Computed values

1. As3In4Sb in #115, neutral missing indium atom (v_In) (next to 2 As and 2 Sb), supercell size: 32 atoms, reference: pure elements: PET-OMAD-S (machine-learned potential) formation energy 2.3 eV
2. AlRh5, thin (101)-oriented layer, ~11 Å thick ({331} of the parent cubic lattice): HSEsol workfunction 4.7 eV
3. PtSSe, As substituting for Se (site 2 of 3) in a sheet, 1 in 9: r²SCAN+D3(BJ) (remark: doubtful) workfunction 5.6 eV
4. MoNbSi in #189, (10-10)-oriented surface, slab thickness = 17.9 Å: HSE06 hybrid DFT density of states N(E) averaged over approximately EF ± 0.2 eV 0.367 states/eV per atom
5. FeO3Pb in #148: r2SCAN meta-GGA (remark: doubtful: it includes the strain energy of another functional's geometry) formation energy per atom -1.3 eV/atom
6. Ni2Si2Zr in #139, cadmium atom occupying a zirconium lattice site (Cd_Zr), 1 out of 5: DFT (PBEsol) density of states N(E) averaged over approximately EF ± 0.4 eV 0.548 states/eV per atom
7. Bi2Pd in #225, neutral missing palladium atom (v_Pd), calculated in a cell of 24 atoms: r2SCAN meta-GGA average outward displacement of the defect's nearest neighbors -0.022 angstrom, max. displacement of host atoms 0.029 angstrom
8. AlPtSr2 in #160, neutral missing aluminum atom (v_Al), supercell size: 28 atoms, reference: pure elements: DFT (PBEsol) formation energy 1.1 eV
9. CN4Nb2Ti3 in #107, neutral missing niobium atom (v_Nb) (next to 4 C and 2 N), calculated in a cell of 50 atoms: HSE06 hybrid DFT density of states N(E) averaged over approximately EF ± 0.4 eV 0.231 states/eV per atom
10. Ga2O7Si2 in #12, (110)-oriented surface, slab thickness = 4.8 Å: DFT (PBEsol) E_vac − E_CBM 4.9 eV
11. AlCoNiRu in #119: DFT (PBEsol) bulk modulus 212 GPa
12. FePS in #14, silicon atom occupying a phosphorus lattice site (Si_P), with 12.5% silicon: r2SCAN meta-GGA lattice parameter a 5.522 angstrom, lattice parameter b 5.507 angstrom, c 5.557 angstrom, mean distance between the dopant and its 4 nearest neighbours 2.304 angstrom, ΔV_atom/V_atom 0.915 %
13. C6Ta5W in #12: HSE06 hybrid DFT density of states N(E) averaged over approximately EF ± 0.4 eV 0.303 states/eV per atom
14. Fe2Pd2Pt4V in #8: DFT (PBEsol) (remark: doubtful) theoretical VBM–CBM gap 0.0 eV
15. Ca2Al3Se6 in C2/m: PET-MAD-S 1.6 (machine-learned potential) cell volume per atom 23 Å3/atom
16. C3InTa4 in #194, germanium atom occupying a carbon lattice site (Ge_C) (site 1 of 2), with 5.56% germanium: HLE17 density of states N(E) averaged over approximately EF ± 0.4 eV 0.311 states/eV per atom
17. AsGeRu2Sr in #107, neutral missing arsenic atom (v_As), calculated in a cell of 25 atoms: rev-vdW-DF2 density of states N(E) averaged over approximately EF ± 0.4 eV 0.561 states/eV per atom
18. CsNa2RbSe2 in #99: DFT-LDA theoretical VBM–CBM gap 1.7 eV
19. C4NbTaTi2 in #25: mBEEF density of states N(E) averaged over approximately EF ± 0.4 eV 0.297 states/eV per atom
20. HgS2Zn in #115, phosphorus atom occupying a sulfur lattice site (P_S), 1 out of 16: DFT-LDA substitution energy 1.9 eV
21. BiScZr in #139, neutral bismuth self-interstitial (Bi_i), supercell size: 30 atoms, reference: pure elements: DFT (PBEsol) formation energy 3.0 eV
22. CdO6Sr2Te in #12, neutral lithium in an interstitial position (Li_i), calculated in a cell of 30 atoms: MVS theoretical largest gap near EF 2.798 eV, theoretical HOMO-LUMO gap 0.000 eV [observed: undoped CdO6Sr2Te (P21/c): band gap 3.8 eV (powder, diffuse reflectance)]
23. Ir5Rh in #38: DFT (PBEsol) cell volume per atom 14 Å3/atom
24. Hf2SSe5Ti in #1: DFT-LDA theoretical VBM–CBM gap 0.0 eV
25. Cr5Pd2V in #115: rev-vdW-DF2 formation energy per atom 0.1 eV/atom
26. AlCr8Zr3 in #156: DFT (PBEsol) density of states N(E) averaged over approximately EF ± 0.4 eV 0.992 states/eV per atom
27. AlIn5Sb6 in #115, neutral antimony-on-indium antisite defect (Sb_In) (site 2 of 3), supercell size: 24 atoms, reference: pure elements: MS0 (remark: doubtful: it includes the strain energy of another functional's geometry) formation energy 1.6 eV
28. beta-Ti3Au in Pm-3n, Co substituting for Au, 25% Co: rMS-RPBEl density of states N(E) averaged over approximately EF ± 0.4 eV 1.156 states/eV per atom
29. Ca4Pd3Sb8 in P-4m2, Au substituting for Pd (site 2 of 3), 1 in 6: DFT (PBEsol) substitution energy 0.6 eV
30. Hf2TiTe6 in R-3, sheet, 2 layers: DFT-LDA (remark: doubtful: the k-mesh, or the interpolation on it, may be too coarse) density of states N(E) averaged over approximately EF ± 0.2 eV 0.415 states/eV per atom
31. MoTaW2 in #47, neutral missing tungsten atom (v_W) (next to 4 Mo and 4 W), calculated in a cell of 32 atoms: DFT (PBEsol) density of states N(E) averaged over approximately EF ± 0.4 eV 0.593 states/eV per atom
32. Al2CuPt in #225, neutral missing platinum atom (v_Pt), supercell size: 32 atoms, reference: pure elements: PET-OMat-S (machine-learned potential) formation energy 2.8 eV